Crystal  Symmetry  Case  experimental value  Theory  Remark  Result
CaCoC  P4/nmm  -  -  r2SCAN  -  average volume per atom 15.4 Å³/atom
Sr2FeO3Cl  #129  -  ordered moment = 3.93 μB (for Fe, at 4 K, by neutron diffraction, on a powder)  rev-vdW-DF2  -  mean density of states in a window of roughly ±0.4 eV centred on EF 0.404 states/eV per atom; spin polarization near the Fermi level -73.56 %; largest local magnetic moment (spin contribution) 3.418 μB
Y2Pd5Si2  P4/mmm  -  -  vdW-DF-cx  -  average volume per atom 16.9 Å³/atom
Ge2SnS2Te  P-3m1  -  -  PET-OMAD-S (machine-learned potential)  -  average volume per atom 22.7 Å³/atom
Sn4S6SeTe  #160  -  -  PET-OMat-S (machine-learned potential)  -  formation energy per atom -0.33 eV atom⁻¹
Mn4Ga  I4/m  -  -  N12  -  computed band gap Eg 0.00 eV
MoSe2  #12  at 1.5 GPa  MoSe2 (layer-type, P63/mmc) at ambient pressure: band gap = 1.1 eV  HSE06  -  computed band gap Eg 0.00 eV
Zn4AtI7  #8  -  -  LDA  -  formation energy per atom -0.81 eV atom⁻¹
Na2PdNiO4  #10  moments aligned ↑↑↓  -  AM05  -  net magnetic moment μ 0.08 μB per atom
CuTaF6  #132  in the NaTaF6 lattice  -  r2SCAN  -  avg. NN distance rNN 1.961 angstrom; average Cu-site bond length (4 nearest neighbors) 2.275 angstrom
WCu7  I4/mmm  -  -  r2SCAN  -  average volume per atom 12.1 Å³/atom
MnAu3  Pm-3m  -  -  PBEsol  not the ground state  Debye temperature ΘD from the average sound velocity 168.8 K
K2CdSiTe4  #121  -  -  PBEsol  -  electron effective mass m* 0.33 m₀
NbPdNO  #129  -  -  r2SCAN  -  ρ 8.784 g/cm3; avg. NN distance rNN 2.293 angstrom; unit cell dimension a 3.391 angstrom; lattice constant c 7.538 angstrom; average Pd-site bond length (8 nearest neighbors) 2.445 angstrom
W2IrCo2Si4  P3m1  -  -  r2SCAN  -  mean density of states in a window of roughly ±0.2 eV centred on EF 0.590 states/eV per atom; arithmetic mean of the Voigt and Reuss shear moduli 85.59 GPa; E_VRH 227.0 GPa; elastic tensor component C11 337.7 GPa; elastic tensor component C12 166.9 GPa; elastic tensor component C13 149.5 GPa
Ag2CuGa2  #12  -  -  PBEsol  -  formation energy per atom -0.01 eV atom⁻¹
cubic double perovskite Ba2ZnUO6  -  -  -  PBEsol  doubtful  harmonic mean of the directional hole effective masses 1.310 m₀
Ge3Si2C  P3m1  at 8 GPa  -  SCAN  -  mean density of states in a window of roughly ±0.4 eV centred on EF 0.121 states/eV per atom
BeAu2F4  I-42m  -  -  OFR2  -  reflectivity at 589 nm 13.63 %; RI at 589 nm 2.119; optical constant k at λ = 589 nm 0.293; RI at 193 nm 1.553; optical constant k at λ = 193 nm 0.692
NiCu4  I4/mmm  -  -  LAK  doubtful: it includes the strain energy of another functional's geometry  formation energy per atom 0.06 eV atom⁻¹
RuSi  #129  -  -  r2SCAN  -  average volume per atom 13.2 Å³/atom
RuBi2AlO6  R-3  -  -  MACE-MPA-0 (machine-learned potential)  -  average volume per atom 12.1 Å³/atom
In3Ga2N3Sb2  #44  -  -  PBEsol  -  formation energy per atom -0.07 eV atom⁻¹
Hf5Ga2C3  #166  -  -  mBEEF  -  computed band gap Eg 0.00 eV
Ti2TaSn  #131  (001) plane strained biaxially by +2%  -  PBEsol  -  average volume per atom 18.1 Å³/atom
Ni2SiO4 spinel  -  -  -  PBEsol  -  net magnetic moment μ 0.57 μB per atom
NiCr2S4  #227  -  NiCr2S4 (C2/m): ordered moment = 1.57 μB (for Cr, 1.8 K, powder neutron diffraction)  PBEsol  doubtful  mean density of states in a window of roughly ±0.4 eV centred on EF 0.526 states/eV per atom; spin polarization near the Fermi level 60.09 %; largest local magnetic moment (spin contribution) 2.466 μB
La4SnPTe2  P2/m  -  -  BEEF-vdW  -  mean density of states in a window of roughly ±0.2 eV centred on EF 0.420 states/eV per atom
Mg2OS  #59  -  -  mTASK  -  computed minimum direct band gap 5.539 eV
Hf2VS6  #148  (0001) biaxial strain, ε∥ = +3%, ε⊥ = 0  -  HSE06+D3(BJ)  -  net magnetic moment μ 0.11 μB per atom
GaAl5P4Sb2  #8  in the GaAl5P4As2 lattice  -  rSCAN  -  electron effective mass m* 0.34 m₀
LiNaBi2S4  #10  -  -  LDA  -  computed band gap Eg 1.29 eV